As measured, KSbP2S6 (P21) has a volume of 24.63 Å³/atom (293 K, diffraction). Within r²SCAN, KSbP$_{2}$S$_{6}$ (P2$_{1}$) is found to have a volume of 25.6 Å³ per atom.
Within HSE06+D3, MgCd3I8 (P63mc) is found to have a volume of 33.7 Å³ per atom.
Within r²SCAN, Mg$_{7}$Nb$_{18}$O$_{36}$ (magnesium niobium oxide) (Pm) is found to have a volume of 11.6 Å³ per atom.
Within r2SCAN+rVV10, YTeBr (Pnma) is found to have a volume of 31.3 Å³ per atom.